Simulation summary

[DFT (LDA)] uzonite (As4S5), at 4 gigapascals: theoretical bandgap energy = 1.1 eV
[DFT-r2SCAN] Ga3 Ge1 Rh4 in P4/mmm: theoretical bandgap energy = 0.0 eV
[AM05] Lu1 N2 Ti1 in R-3m, keeping the YTiN2 lattice: theoretical bandgap energy = 0.0 eV
[DFT-HSE06] Sc4Ag4Al3In in Imm2: theoretical bandgap energy = 0.0 eV
[DFT-PBEsol] Ge1 N2 O1 Si1 in Cm, +0.5% equibiaxial strain in (001): theoretical bandgap energy = 3.7 eV
[HSE06+D3(BJ)] S2 Se4 Ti3 in P3m1, -0.5% equibiaxial strain in (0001): theoretical bandgap energy = 0.0 eV
[r2SCAN0] Al2 As2 Ga2 Se1 Sn1 in C2: theoretical bandgap energy = 2.3 eV
[DFT-PBEsol] Ca1 Cd1 Ru1 Zn3 in R3m: theoretical bandgap energy = 0.0 eV
[DD-RSH-CAM] Mg1 O3 Zn2 in I4/mmm, at 4.5 gigapascals: theoretical bandgap energy = 4.9 eV [measured: Mg1 O3 Zn2 (alloy, P63mc): band gap 3.99 eV (film, optical transmission)]
[DFT-PBEsol] Ba2 Nb2 O8 Sr1 in R-3m, keeping the Ba2SrV2O8 lattice: theoretical bandgap energy = 4.5 eV
[DFT-HSE06] Mg3 Mn3 Se4 Te2 in P3m1, keeping the Mg3Zn3Se4Te2 lattice: theoretical bandgap energy = 1.4 eV
[DFT-HSE06] S3 Sc4 in R-3m: theoretical bandgap energy = 0.0 eV
[GW (G₀W₀@r2SCAN)] Mg1 O2 Zn1 in Pmc2_1: theoretical bandgap energy = 4.4 eV [measured: Mg0.5Zn0.5O (alloy): band gap 4.5 eV (film, metastable solid solution)]
[DFT-HSE06] As1 Ga2 In2 P3 in P3m1: theoretical bandgap energy = 1.2 eV
[WC] Ti6N2O in P-31m: theoretical bandgap energy = 0.0 eV
[r2SCAN+D3(BJ)] 1T-ZrTe2 in P-3m1, +3% uniaxial strain along [11-20], other dimensions held: theoretical bandgap energy = 0.0 eV
[SOGGA11] Al6 As1 P5 in P-4m2: theoretical bandgap energy = 1.0 eV
[DD-RSH-CAM] Mg1 O6 Pb1 Ti2 in Pmm2: theoretical bandgap energy = 5.2 eV
[M06-HF] Al1 In2 N3 in I-4m2: theoretical bandgap energy = 7.8 eV
[DFT-PBEsol] C2 Si1 Ti1 in P3m1, uniaxial strain ε = -2% along [0001]: theoretical bandgap energy = 1.1 eV
[DFT-HSE06] Hf1 O4 Si1 in I4_1/amd: theoretical bandgap energy = 7.2 eV [measured: Hf1 O4 Si1 (amorphous): band gap 6.0 eV]
[HISS+SOC] Cd1 Ga1 Pt2 in P4/mmm: theoretical bandgap energy = 0.0 eV
[DFT (LDA)] Ca1 Cr1 O4 in I4_1/amd: theoretical bandgap energy = 2.2 eV
[DFT (LDA)] Au1 K1 S1 Se1 in Pmc2_1: theoretical bandgap energy = 0.9 eV